crystal & symmetry & system & theory & remark & result & measured \\
\hline
vanadium chromium bromide VCrBr6 & - & free-standing 2D crystal & hybrid DFT (HSE06) & - & maximum atom-resolved spin moment 3.097 Bohr magnetons & - \\
Cs2SbNbO6 & P4/mmm, No. 123 & - & DFT (PBEsol) & - & density ρ 6.903 g/cm3; mean nearest-neighbour distance 2.214 Å; length of lattice vector a 4.112 Å; c lattice constant 8.200 Å; mean distance between the cesium site and the 12 closest atoms 2.905 Å & - \\
Cd2Hg2S3Se & P3m1 & +1% biaxial strain in the (10-10) plane & Stillinger-Weber (force field) & - & volume 26 Å3/atom & - \\
monoclinic SrBiO3 & - & under biaxial strain of +4.5% in the (001) plane & DFT (PBEsol) & doubtful: the gap is so narrow that the bands may be inverted & hole conductivity effective mass (directional harmonic mean) 0.990 m0 & - \\
HfTiO4 & Pmn21 & - & DFT (PBE) & - & volume 12 Å3/atom & - \\
BiSbSe3 & P21/m, No. 11 & - & PBE+D3(BJ) & - & volume 27 Å3/atom & - \\
ordered Ga0.75Al0.25N & P3m1, No. 156 & ε = -2.25% along [0001], all other strain components zero & GW (G0W0@PBE) & - & theoretical minimum direct energy gap 3.525 eV & Ga0.75Al0.25N (alloy, P63mc): band gap 3.95 eV (film, 106 nm, 300 K, spectroscopic ellipsometry) \\
KNbO3 & Pm-3m & - & DFT (PBEsol) & - & density ρ 4.719 g/cm3; mean nearest-neighbour distance 2.158 Å; length of lattice vector a 3.986 Å; shortest interatomic distance involving Nb 1.993 Å & density 4.634 g/cm³ (cubic perovskite, calculated from crystal structure), a = 4.023 Å (cubic) \\
copper(II) selenide (CuSe) & P4/nmm, No. 129 & - & r2SCAN+D3(BJ) & - & density ρ 6.363 g/cm3; mean nearest-neighbour distance 2.408 Å; length of lattice vector a 3.734 Å; c lattice constant 5.335 Å; shortest interatomic distance involving Cu 2.408 Å & CuSe (klockmannite, P63/mmc): density 6.121 g/cm³ \\
CdCl2 & R-3m & - & PBE+U & - & theoretical band gap Eg 3.3 eV & band gap 6.4 eV (single crystal, near-normal-incidence reflectance) \\
intermetallic PdNi2 & Immm, No. 71 & ε_[001] = -0.75%, uniaxial & DFT (PBE) & - & magnetic moment 0.6 μB per atom & - \\
dihafnium sulfide (Hf2S) & P63/mmc, No. 194 & under biaxial strain of -0.75% in the (11-20) plane & PET-MAD-S 1.6 (machine-learned potential) & - & volume 19 Å3/atom & - \\
rock-salt InN & Fm-3m & - & LAK & - & volume 13 Å3/atom & InN (P63mc): volume 15.39 Å³/atom (diffraction) \\
AlFeO3 & R3c & - & hybrid DFT (HSE06) & not the ground state & theoretical band gap Eg 3.1 eV & - \\
magnesium scandium gallium oxide MgScGaO4 & R3m, No. 160 & under biaxial strain of +3% in the (0001) plane & mBJ & - & hole conductivity effective mass (directional harmonic mean) 1.635 m0 & - \\
AuGaSTe & R3m, No. 160 & under an applied pressure of 0.5 GPa & r2SCAN+rVV10 & - & DOS near EF (about ±0.2 eV) 0.090 states/eV per atom & - \\
Zr5C3Si2 & R-3m, No. 166 & under an applied pressure of 3 GPa & DFT-LDA & - & volume change -1.613 % & - \\
Zn2SnSiO6 & R3, No. 146 & under biaxial strain of +2.4% in the (0001) plane & rigid-ion Morse (force field) & - & volume 11 Å3/atom & - \\
intermetallic Pd3Au3Sn2 & Pmm2, No. 25 & under biaxial strain of -1.6% in the (001) plane & PET-OMat-S (machine-learned potential) & - & elastic strain energy 2.744 meV atom⁻¹; direction-averaged in-plane stress σip (positive for tension) -1.567 GPa & - \\
gallium aluminum phosphide Ga6AlP7 & R3m, No. 160 & - & DFT (PBE) & doubtful & electron band mass 0.30 m0 & - \\
Li2PbSn & P4/mmm & +1.5% uniaxial strain along [110] & DFT (PBEsol) & - & theoretical band gap Eg 0.0 eV & - \\
LaCuSTe & P21/c, No. 14 & under biaxial strain of -0.75% in the (010) plane & PBE+D3 & - & volume 23 Å3/atom & unstrained LaCuSTe (P21/c): volume 23.46 Å³/atom (153 K, diffraction) \\
Hf2Zr5N7 & C2/m & C2/m order with 33% unlike pairs & DFT (r2SCAN) & - & enthalpy of formation -2.0 eV atom⁻¹ & - \\
beta-SbO2 & C2/c & -1.5% uniaxial strain along [100] & DFT (PBEsol) & - & wavenumber of the lowest-lying optical phonon at the Brillouin zone centre (negative if imaginary) 84.66 cm^-1 & - \\
Cs6OI4 & R-3c & - & DFT (PBEsol) & - & electron band mass 0.33 m0 & - \\
Zn2SbI & P-6m2 & at 0.5 GPa & rVV10 & without LO-TO splitting & top zone-centre optical mode 130 cm^-1 & - \\
B1-molybdenum mononitride & - & - & DFT (PBEsol) & - & volume 10 Å3/atom & MoN (P63mc): volume 10.01 Å³/atom (diffraction) \\
ordered CsCl0.5Br0.5 & P4/mmm, No. 123 & - & DFT (PBEsol) & - & length of lattice vector a 4.153 Å; c lattice constant 8.325 Å; density ρ 4.408 g/cm3; mean nearest-neighbour distance 3.578 Å; shortest Cs–neighbor distance in the first coordination shell 3.556 Å; longest Cs bond length in the first coordination shell 4.313 Å & - \\
scandium gallium aluminum nitride ScGaAl2N4 & P4/mmm, No. 123 & - & PET-OMat-S (machine-learned potential) & without LO-TO splitting & top zone-centre optical mode 747 cm^-1 & - \\
cubic LAO & - & ε_[110] = -2%, uniaxial & PBE+D4 & doubtful & hole conductivity effective mass (directional harmonic mean) 0.864 m0 & - \\
titanium niobium vanadium silicide TiNbVSi6 & P2, No. 3 & - & DFT (r2SCAN) & - & density ρ 4.848 g/cm3; mean nearest-neighbour distance 2.517 Å; length of lattice vector a 4.667 Å; length of lattice vector b 6.484 Å; c lattice constant 4.691 Å; conventional-cell β 119.7 ° & - \\
HfSi2O6 & C222, No. 21 & - & PET-OMat-S (machine-learned potential) & - & volume 17 Å3/atom & - \\